First-principles data

* KAsSe$_2$ [Cc, #9]: B3LYP average volume per atom 36.2 Å3/atom; vs experiment: KAsSe2 (P1): volume 30.79 Å³/atom (diffraction)
* Gd2CuO4 [I4/mmm]: DFT (PBEsol) average volume per atom 12.5 Å3/atom; vs experiment: volume 12.85 Å³/atom (diffraction)